Calculated properties

PET-OMat-S+D3(BJ) (machine-learned potential) predicts that GeSi2N4 (space group P2_1/m) (uniaxial strain ε = -0.8% along [010]) has a cell volume per atom of 11 Å³ per atom. MACE-MPA-0 (machine-learned potential) predicts that HfSi2 (space group P6/mmm) has a cell volume per atom of 17 Å³ per atom. When HfSi2 (Cmcm) is measured, the volume is 16.23 Å³/atom (diffraction). PBEsol predicts that Mg5Zn3S4Se4 (space group Cm) has a cell volume per atom of 23 Å³ per atom. LDA predicts that orthorhombic ZnSiN2 (space group Pna21) has a cell volume per atom of 10 Å³ per atom. CHGNet 0.3.0 (machine-learned potential) predicts that L12 PtFe3 (space group Pm-3m) ((001)-plane biaxial strain: +2%) has a cell volume per atom of 13 Å³ per atom. Measurements on unstrained PtFe3 (Pm-3m) find a volume of 14.49 Å³/atom (diffraction). PET-MAD-S 1.6 (machine-learned potential) predicts that alpha-CTa2 has a cell volume per atom of 14 Å³ per atom. Measurements on it find a volume of 13.77 Å³/atom (293 K, diffraction). PBE+D3(BJ) gives VMoS3Te (space group P3m1) ((0001)-plane biaxial strain: -1.2%) a cell volume per atom of 18 Å³ per atom. PET-MAD-S 1.6 (machine-learned potential) predicts that InGa2Sb3 (space group Imm2) has a cell volume per atom of 31 Å³ per atom. PBE predicts that Sn4Cu (space group Ccce) ((001)-plane biaxial strain: +2%) has a cell volume per atom of 25 Å³ per atom. PBE gives GaP (space group Pa-3) a cell volume per atom of 20 Å³ per atom. In the lab, GaP (F-43m) shows a volume of 20.24 Å³/atom (diffraction). PBEsol gives CuPt-ordered In0.5Ga0.5P (at 1 GPa) a cell volume per atom of 22 Å³ per atom. PET-OMat-S (machine-learned potential) predicts that IrNiSi4 (space group R-3m) (at 2 GPa) has a cell volume per atom of 14 Å³ per atom. PET-MAD-S 1.6 (machine-learned potential) predicts that ordered Hf0.4Ti0.6C (space group R-3m) ((0001)-plane biaxial strain: -0.5%) has a cell volume per atom of 11 Å³ per atom. PBE predicts that ZrTiV2N4 (space group P2/m) (+2.4% biaxial strain in the (001) plane) (remark: doubtful) has a cell volume per atom of 10 Å³ per atom. PBE gives W2VNb (space group P2/m) (P2/m-type order, 75% pairs of dissimilar atoms) a cell volume per atom of 16 Å³ per atom. r2SCAN gives LuCu4Al8 (space group I4/mmm) a cell volume per atom of 15 Å³ per atom. SevenNet-l3i5 (machine-learned potential) predicts that spinel In2CdSe4 has a cell volume per atom of 28 Å³ per atom. PBEsol predicts that Ag3Cu3Sn2 (space group P-6m2) (-1.2% uniaxial strain along [1-100]) has a cell volume per atom of 16 Å³ per atom. PET-OMat-S (machine-learned potential) predicts that SbGaN2 (space group P3m1) has a cell volume per atom of 17 Å³ per atom. PBEsol predicts that HgAu2GeS4 (space group I-42m) has a cell volume per atom of 22 Å³ per atom. PET-OMAD-S (machine-learned potential) predicts that Ti2P4Se (space group P-6m2) has a cell volume per atom of 22 Å³ per atom. optB88-vdW gives YGaN2 (space group R-3m) a cell volume per atom of 12 Å³ per atom. r2SCAN gives YScO3 (space group P3m1) a cell volume per atom of 12 Å³ per atom. optB88-vdW gives Bi2O2Se (space group R-3m) a cell volume per atom of 21 Å³ per atom. In the lab, Bi2O2Se (I4/mmm) shows a volume of 18.49 Å³/atom (diffraction). PBEsol gives RuZrSr2O6 (space group P4/mmm) (uniaxial strain ε = -1% along [001]) a cell volume per atom of 13 Å³ per atom. PET-OMat-S (machine-learned potential) gives CoRh (space group P-6m2) ((0001)-plane biaxial strain: -2%) a cell volume per atom of 12 Å³ per atom. MACE-MPA-0 (machine-learned potential) predicts that SnPbO3 (space group P4/mbm) has a cell volume per atom of 14 Å³ per atom. Experimentally, SnPbO3 (Fd-3m) has a volume of 15.39 Å³/atom (diffraction). PBE gives GeTiCSn (space group P3m1) a cell volume per atom of 19 Å³ per atom. PBE predicts that ordered AgIn0.5Al0.5O2 (space group P-1) (P-1 ordering) has a cell volume per atom of 13 Å³ per atom. MACE-MPA-0 (machine-learned potential) predicts that ZnHgCdS3 (space group P3m1) has a cell volume per atom of 24 Å³ per atom. PBEsol gives Bi2MnSe4 (space group C2/m) ((001)-plane biaxial strain: -0.5%) a cell volume per atom of 25 Å³ per atom. PBE gives Cd4Mn2Se3Te3 (space group Pm) a cell volume per atom of 31 Å³ per atom.